Computed values

Crystal	Symmetry	Method	Average volume per atom [Å^3/atom]	experimental value
Mg8IrGa2	C2/m	r2SCAN	19.4	-
ordered Zr0.75Ti0.25Te	Pmn21	r2SCAN	24.2	-
BiCmS3	Pnma	r2SCAN	24.3	-
Zr3TaNi2	Fmm2	r2SCAN	17.4	-
Eu3SbN	Pm-3m	r2SCAN+rVV10	24.7	-
Ce4MoO10	R-3m	r2SCAN+U	12.7	-
NiIn6	P4/mmm	r2SCAN	23.4	-
AuSn2	R-3m	r2SCAN	25.1	AuSn2 (Pbca): volume 23.72 Å³/atom (diffraction)
C5H5Br2N	Pca21	r2SCAN+rVV10	12.9	volume 13.58 Å³/atom (297 K, diffraction)
Ra2Cu2CmNbO8	P4/mmm	r2SCAN	13.9	-
Ra2SrPaO6	C2/m	r2SCAN	18.4	-
Ca2YPt	P4mm	r2SCAN	30.4	-
Y8ZnIn3	P63mc	r2SCAN	27.9	-
Cs2Te5	Cmcm	r2SCAN+rVV10	41.7	-
Tl2HgNpI6	R3	r2SCAN+U	50.1	-
KYbP2O7·2H2O	P21/c	r2SCAN	11.7	-
V2CuAl	I4/mmm	r2SCAN	13.4	-
Y3RuGa	Fmmm	r2SCAN	23.8	-
Pt2CuGa3	R-3c	r2SCAN	16.5	-
SrReO3	C2/m	r2SCAN	15.3	-
YAgAl3	I-4m2	r2SCAN	19.6	-
Be4B	P4/nmm	r2SCAN	7.8	volume 8.00 Å³/atom (diffraction)
Li2RuH6	Immm	r2SCAN	7.0	-
Ag3Ge4Te8	C2/m	r2SCAN+rVV10	25.9	-